Computed values

DD-RSH-CAM with spin-orbit coupling gives Ag7AsS6 (P213) (on the r2SCAN structure) a calculated VBM–CBM gap of 1.8 eV.
Experimentally, LiCu3TiS4 (P-43m) has a band gap of 2.23 eV (powder, diffuse reflectance). r²SCANh gives LiCu3TiS4 (P-43m, No. 215) (with r2SCAN cell and atomic positions) a calculated VBM–CBM gap of 2.4 eV.